DFT results

In experiments on ScN (Fm-3m), the highest zone-centre phonon is 340.7 cm⁻¹ (film, spectroscopic ellipsometry). We ran PBE on rock-salt ScN (Fm-3m) (remark: without LO-TO splitting) and found that its highest phonon wavenumber at q = 0 (without LO–TO splitting) is 294 cm-1. We ran SCAN on a nanosheet of TlBr (remark: without LO-TO splitting) and found that its highest phonon wavenumber at q = 0 (without LO–TO splitting) is 114 cm-1.